Simulation summary

PBEsol predicts that monoclinic gallium aluminum oxide (GaAlO$_{3}$) (Cm) (+3% biaxial strain in the (100) plane) has an electron effective mass of 0.30 m_e.

PBEsol predicts that tetragonal dysprosium cerium iron silicide (DyCeFe$_{2}$Si$_{2}$) (P4mm) has a magnetic moment of 0.80 μB/atom.

PBEsol predicts that trigonal Ba$_{2}$SrZr$_{2}$SnO$_{9}$ (P3m1) has a theoretical smallest direct gap of 4.008 eV.

mBJ gives monoclinic SnSi$_{2}$S$_{6}$ (C2) a hole mass (harmonic mean over directions) of 1.843 m_e.

HSE06 predicts that monoclinic indium gallium phosphide (In$_{3}$GaP$_{4}$) (Cm) has a theoretical band gap of 1.54 eV. Experiment gives In0.75Ga0.25P (P63mc) a band gap of 1.6 eV (nanostructure, 10 K, photoluminescence assigned to band-to-band emission).

B3LYP predicts that cubic barium metatitanate (Pm$\bar{3}$m) has a theoretical band gap of 3.39 eV. Experimentally, it has a band gap of 3.41 eV (thermal gap from high-temperature equilibrium conductivity (above 600 C), conductivity minimum vs PO2).

GFN1-xTB (tight binding) predicts that Ge3Si (P-6m2) (-1% uniaxial strain along [0001]) has a theoretical band gap of 0.00 eV.

PBEsol predicts that TeMoO6 (P4mm) (remark: without LO-TO splitting) has a highest zone-center phonon of 956 cm-1.